According to PET-OMat-S (machine-learned potential), AgIrW2 [Pmm2] has a volume per atom of 15.7 Å^3/atom.

According to GGA-PBE, galena (PbS) [Fm-3m] (+2.25% biaxial strain in the (001) plane) has a volume per atom of 28.1 Å^3/atom. When unstrained PbS (Fm-3m) is measured, the volume is 25.91 Å³/atom (150 K, diffraction).

According to GGA-PBE, antifluorite magnesium plumbide has a volume per atom of 27.9 Å^3/atom. When it is measured, the volume is 26.38 Å³/atom (293 K, diffraction).

At the EAM (force field) level, Co3Pt2Cu3 [P-4m2] (+1.5% uniaxial strain along [001]) shows a volume per atom of 11.9 Å^3/atom.

According to GGA-PBEsol, Pb8Se7Te [C2/m] (+1% biaxial strain in the (100) plane) has a volume per atom of 29.1 Å^3/atom.

According to GGA-PBE, Mg4SnSiO8 [F-43m] (+1.5% biaxial strain in the (001) plane) has a volume per atom of 10.9 Å^3/atom.

According to GFN1-xTB (tight binding), 19H-SiC [P3m1] has a volume per atom of 11.3 Å^3/atom. In experiments on it, the volume is 10.34 Å³/atom (diffraction).

According to vdW-DF-cx, beta-brass (ZnCu) (-2.4% biaxial strain in the (110) plane) has a volume per atom of 12.0 Å^3/atom. In the lab, unstrained ZnCu (Pm-3m) shows a volume of 12.77 Å³/atom (diffraction).

At the r²SCAN level, TaV4WC6 [P-6] (+0.8% biaxial strain in the (0001) plane) shows a volume per atom of 10.0 Å^3/atom.

At the PET-OMat-S+D3(BJ) (machine-learned potential) level, InScN2 [R-3m] shows a volume per atom of 12.0 Å^3/atom.

According to DFT-LDA, W3MoO12 [P4/mmm] (+2% biaxial strain in the (110) plane) has a volume per atom of 13.9 Å^3/atom.

According to MACE-MPA-0 (machine-learned potential), Sn2HfSiO8 [C2/m] has a volume per atom of 11.3 Å^3/atom.

According to EAM (force field), AgAl [P4/nmm] has a volume per atom of 17.4 Å^3/atom. In the lab, AgAl (R-3m) shows a volume of 17.18 Å³/atom (diffraction).

At the GGA-PBEsol level, Al2GaInO6 [R3] (-2% uniaxial strain along [0001]) shows a volume per atom of 9.7 Å^3/atom.

According to PW91, W2MoIrO8 [Cmm2] has a volume per atom of 11.3 Å^3/atom.

At the GGA-PBE level, In3PAsSb [Imm2] shows a volume per atom of 30.7 Å^3/atom.

According to r²SCAN, Ru7B3 [P63mc] has a volume per atom of 11.4 Å^3/atom. Measurements on it find a volume of 11.37 Å³/atom (diffraction).

According to PET-OMat-S+D3(BJ) (machine-learned potential), gamma-trilithium phosphate has a volume per atom of 9.7 Å^3/atom. In experiments on it, the volume is 9.89 Å³/atom (diffraction).

At the DFT-LDA level, Pt2CuAl [P4/mmm] (+3.6% uniaxial strain along [001]) shows a volume per atom of 13.5 Å^3/atom.

At the PET-OMat-S (machine-learned potential) level, GaLi5N2Te [P4/mmm] shows a volume per atom of 16.1 Å^3/atom.

At the GGA-PBE level, ahrensite (ferrous orthosilicate) (-1.5% biaxial strain in the (001) plane) shows a volume per atom of 9.9 Å^3/atom. As measured, unstrained Fe2SiO4 (Fd-3m) has a volume of 9.98 Å³/atom (293 K, diffraction).

According to GGA-PBEsol, CdZnTe2 [R3m] has a volume per atom of 31.8 Å^3/atom.

At the r²SCAN+rVV10 level, SnSiO3 [P2/c] shows a volume per atom of 13.1 Å^3/atom.

According to r²SCAN, Ga3PSb2 [Imm2] (-2.4% biaxial strain in the (010) plane) has a volume per atom of 24.8 Å^3/atom.